{"compound": "MgInGaTe2S2", "space_group": "P1", "method": "r²SCAN", "ρ [g/cm³]": 4.348, "average nearest-neighbour interatomic distance [angstrom]": 2.448, "a [angstrom]": 5.730, "b-axis length [angstrom]": 5.985, "lattice constant c [angstrom]": 7.044, "mean distance between the magnesium site and the 4 closest atoms [angstrom]": 2.640}
{"compound": "RbMgAuSe2 (rubidium magnesium gold selenide)", "space_group": "Cmme", "method": "PBEsol", "remark": "doubtful", "directionally averaged hole effective mass (harmonic mean) [m₀]": 0.546}
{"compound": "Ba2PbO4 (barium lead oxide)", "space_group": "Pbam", "method": "HSE06", "volume [Å³ per atom]": 17.7, "lab value": "Ba2PbO4 (I4/mmm): volume = 17.44 Å³/atom (diffraction)"}
{"compound": "Ru-Rh-Al compound Ru2RhAl3", "space_group": "Cmmm", "method": "WC", "remark": "doubtful: it includes the strain energy of another functional's geometry", "ΔEf [eV atom⁻¹]": -0.81}
{"compound": "LaWN3 (lanthanum tungsten nitride)", "space_group": "P2_1/m", "method": "PBEsol", "ε(0)": 26.4}
{"compound": "PCl3", "space_group": "P63", "method": "r2SCAN+D3(BJ)", "volume [Å³ per atom]": 29.4}
{"compound": "PdF4 (palladium fluoride)", "space_group": "Fdd2", "method": "PBEsol+DMFT", "calculated energy band gap [eV]": 2.34}
{"compound": "V-Cr-Ir-Ni compound VCrIr3Ni3", "space_group": "P-6m2", "method": "mBEEF", "ΔEf [eV atom⁻¹]": -0.25}